Computed values

SnBiSbS4 (R3m), sheet, 1 layer | GLLB-SC | calculated energy gap 1.4 eV
1T-HfS2, 2D slab, 3 layers thick | HSE06@PBE | calculated energy gap 2.0 eV [measured: bulk HfS2 (P-3m1): band gap 1.7 eV]